revTPSS run on ordered Sr0.5Ca0.5TiO3 [P4/mmm], 2/2 SL finished: photon energy at which the absorption coefficient reaches 10 μm⁻¹ = 2.787 eV, optical reflectance for 589 nm light = 21.79 %, refractive index at 589 nm = 2.751, extinction coefficient k at 589 nm = 0.000, refractive index at 193 nm = 2.048, extinction coefficient k at 193 nm = 0.987
HSE06 hybrid DFT run on indium vanadate (InVO4) [I41/a] finished: photon energy at which the absorption coefficient reaches 10 μm⁻¹ = 4.151 eV, optical reflectance for 589 nm light = 16.24 %, refractive index at 589 nm = 2.350, extinction coefficient k at 589 nm = 0.000, refractive index at 193 nm = 2.449, extinction coefficient k at 193 nm = 0.917
r2SCAN meta-GGA run on tetragonal lead titanium oxide [P4mm] (remark: doubtful: it relaxed to a cell whose proportions differ from the given one's by over 8%) finished: photon energy at which the absorption coefficient reaches 10 μm⁻¹ = 3.557 eV, optical reflectance for 589 nm light = 20.47 %, refractive index at 589 nm = 2.652, extinction coefficient k at 589 nm = 0.000, refractive index at 193 nm = 2.522, extinction coefficient k at 193 nm = 1.623 [measured: refractive index = 2.668 (ceramic, at 633 nm, 300 K, ellipsometry)]
MS0 run on InBiV2O8 [P2/c], 2 + 2 superlattice finished: photon energy at which the absorption coefficient reaches 10 μm⁻¹ = 2.761 eV, optical reflectance for 589 nm light = 22.66 %, refractive index at 589 nm = 2.817, extinction coefficient k at 589 nm = 0.000, refractive index at 193 nm = 2.523, extinction coefficient k at 193 nm = 1.735